At the r²SCAN+U level, TlW(PO4)2 (space group P-1) shows a μ_0M_s of 0.066 T.
At the r²SCAN level, dichromium carbide (space group R-3m, No. 166) shows an average Cr Bader charge of 0.82 e and an average C Bader charge of -1.63 e.
At the r²SCAN level, SmNiSb2 (space group P4/nmm) shows a perceptual lightness L* of 72, a redness (a*) of 3, a colour coordinate b* of -7 and a C*ab of 8.
According to r²SCAN, Ca2ZrNbN4 (space group P2/m, No. 10) (remark: metallic, and in good metals electrons carry most of the heat) has a Pugh's ratio B/G of 1.33, a longitudinal sound velocity of 8.50 km s⁻¹, a shear wave velocity of 5.21 km s⁻¹, an average sound speed v_avg of 5.75 km s⁻¹, a Debye temperature (ΘD) of 735 K and a minimal lattice thermal conductivity (k_min) of 1.9 W m⁻¹ K⁻¹.
According to r²SCAN, Ta2Ir2AlSb (space group I-42d, No. 122) has an effective mass of conduction electrons within the a–b plane of 0.28 m_0 and an electron effective mass along [001] of 0.45 m_0.
According to r²SCAN+rVV10, C10H12N4O (space group P2/c, No. 13) has a conduction-band effective mass of 2.30 m_0.
According to HSE06, Ac2BiH3 (space group C2/m, No. 12) has a theoretical VBM–CBM gap of 1.15 eV.
Measurements on CdGeAs2 (I-42d) find an electron mass of 0.02 m_e. At the r²SCAN+rVV10 level, chalcopyrite CdGeAs2 (space group I-42d) shows a conduction-band effective mass of 0.03 m_0.
According to r²SCAN+rVV10, ordered Ba0.5Sr0.5Sb2 (space group Pm, No. 6) has a C11 of 59.7 GPa, a C12 of 29.1 GPa, a C13 of 23.1 GPa, a C22 of 72.6 GPa, a C23 of 26.5 GPa and a C33 of 44.6 GPa.
According to r²SCAN, HfGeTe (space group P4/nmm, No. 129) has an optical dielectric constant (real part, 633 nm) of 10 and an imaginary part of the dielectric constant at a wavelength of 633 nm of 7.0.
At the r²SCAN level, La2Pd6Sb3 (space group P-62m, No. 189) shows a reflectivity (450 nm) of 46 %, a reflectivity (550 nm) of 54 %, a reflectivity (633 nm) of 55 % and a reflectivity (650 nm) of 54 %.
At the r²SCAN+rVV10 level, C3H8CaNO7P (space group P21, No. 4) shows a first-neighbor distance r(O–H) of 0.98 Å, a first-neighbor distance r(N–H) of 1.03 Å, a first-neighbor distance r(C–H) of 1.09 Å, a first-neighbor distance r(C–O) of 1.24 Å, a first-neighbor distance r(P–O) of 1.51 Å and a first-neighbor distance r(Ca–O) of 2.28 Å.
According to r²SCAN, ordered Sr0.5Ca0.5Zn (space group Amm2, No. 38) has a C44 of 19.9 GPa, a C55 of 15.5 GPa and a C66 of 19.8 GPa.
At the r²SCAN+U+rVV10 level, K3Mn2Br8 (space group R-3m, No. 166) shows an average K Bader charge of 0.88 e, an average Mn Bader charge of 1.33 e and an average Br Bader charge of -0.66 e.
At the r²SCAN+U shifted to the HSE06 gap level, ZnNiVO4 (space group C2221, No. 20) shows a refractive index along the a axis at 589 nm of 2.37, a refractive index along the b axis at 589 nm of 2.22 and a c-axis refractive index at 589 nm of 2.21.
At the r²SCAN level, Zn7Ga2 (space group P-31m, No. 162) shows an interband contribution to ε2 at 0.5 eV of 247, an interband contribution to ε2 at 0.75 eV of 64, an interband contribution to ε2 at 1 eV of 36, an interband contribution to ε2 at 1.25 eV of 33, an interband contribution to ε2 at 1.5 eV of 20 and an interband contribution to ε2 at 2 eV of 11.
At the r²SCAN level, zinc gallate (space group Imma, No. 74) shows a n(Zn 3d) per atom summed over filled states of 9.9, a zinc 3d band centre (filled states only, valence band top at zero) of -4.22 eV, a n(Ga 4s) per atom summed over filled states of 0.5, a gallium 4s band centre (filled states only, valence band top at zero) of -6.32 eV, a n(Ga 4p) per atom summed over filled states of 0.7 and a gallium 4p band centre (filled states only, valence band top at zero) of -4.27 eV.
According to r²SCAN, La4Au2O9 (space group Pbcn) has a C44 of 43.9 GPa, a C55 of 39.7 GPa and a C66 of 44.0 GPa.
According to r²SCAN, YZrPt2 (space group P21/m, No. 11) (remark: metallic, and in good metals electrons carry most of the heat) has a Pugh's ratio B/G of 3.88, a longitudinal sound velocity of 3.98 km s⁻¹, a shear wave velocity of 1.74 km s⁻¹, an average sound speed v_avg of 1.97 km s⁻¹, a Debye temperature (ΘD) of 214 K and a minimal lattice thermal conductivity (k_min) of 0.55 W m⁻¹ K⁻¹.
According to r²SCAN+U, Ti6VO12 (space group P-1, No. 2) has a C24 of 4.4 GPa, a C25 of 11.4 GPa, a C26 of -22.7 GPa, a C34 of 20.2 GPa, a C35 of 15.1 GPa and a C36 of 9.7 GPa.
According to r²SCAN, MgNi4Sb (space group F-43m, No. 216) has a DOS at EF with SOC of 0.83 per eV per atom.
According to r²SCAN+U+rVV10, FrFe2Cl8 (space group C2/m, No. 12) has a largest on-site spin moment (sphere-integrated) of 3.80 μB.
At the r²SCAN level, Nb6IrAu (space group Pm-3) shows an average atomic basin volume of niobium from Bader analysis of 15.4 Å³, an average atomic basin volume of iridium from Bader analysis of 23.7 Å³ and an average atomic basin volume of gold from Bader analysis of 22.7 Å³.
At the r²SCAN+rVV10 level, C10H18CuN4O14P4 (space group P-1, No. 2) shows a hole eff. mass (19° from [1−1−1]) of 7.2 m_0 and a hole eff. mass (10° from [01−1]) of 12 m_0.
According to r²SCAN+U, sodium nickel carbonophosphate (space group P21/m, No. 11) has a C46 of 1.0 GPa.
At the r²SCAN level, ScGa2Al (space group P4/mmm, No. 123) shows a principal component of the electric field gradient at the scandium site of -0.09 ×10²¹ V/m², an EFG asymmetry parameter η at the Sc site of 0.00, an absolute value of the nuclear quadrupole coupling constant of scandium of 0.486 MHz, a highest Sc NQR frequency of 0.104 MHz, a principal component of the electric field gradient at the gallium site of 6.43 ×10²¹ V/m² and an EFG asymmetry parameter η at the Ga site of 0.53.
According to r²SCAN, La2Pt3As (space group Fmmm, No. 69) has an orbital-resolved DOS at EF for La 5d (eV⁻¹ per La atom) of 0.32, an orbital-resolved DOS at EF for La 4f (eV⁻¹ per La atom) of 0.037, an orbital-resolved DOS at EF for Pt 5d (eV⁻¹ per Pt atom) of 0.17, an orbital-resolved DOS at EF for As 4s (eV⁻¹ per As atom) of 0.005 and an orbital-resolved DOS at EF for As 4p (eV⁻¹ per As atom) of 0.19.
According to r²SCAN, LaCo2SbAs (space group P4/nmm, No. 129) has an absolute value of the nuclear quadrupole coupling constant of antimony of 29.6 MHz, a highest Sb NQR frequency of 8.63 MHz, a principal component of the electric field gradient at the arsenic site of -7.31 ×10²¹ V/m², an EFG asymmetry parameter η at the As site of 0.39, an absolute value of the nuclear quadrupole coupling constant of arsenic of 55.0 MHz and a highest As NQR frequency of 28.2 MHz.
According to r²SCAN, CuAuZn3 (space group P21/m, No. 11) has a formation energy per atom of -0.11 eV atom⁻¹.
At the r²SCAN level, Y4Ni3Pt (space group Pm, No. 6) shows an average Y Bader charge of 1.56 e, an average Ni Bader charge of -1.41 e and an average Pt Bader charge of -2.03 e.
According to r²SCAN, YPd4Ge2 (space group P42/mnm, No. 136) has a first-neighbor distance r(Pd–Ge) of 2.51 Å and a first-neighbor distance r(Y–Ge) of 3.08 Å.
According to r²SCAN+rVV10, Os2OBr8 (space group C2/m, No. 12) has a n(Os 5d) per atom summed over filled states of 6.0, an osmium 5d band centre (filled states only, valence band top at zero) of -4.03 eV, a n(O 2p) per atom summed over filled states of 4.6, an oxygen 2p band centre (filled states only, valence band top at zero) of -6.32 eV, a n(Br 4p) per atom summed over filled states of 5.2 and a bromine 4p band centre (filled states only, valence band top at zero) of -2.53 eV.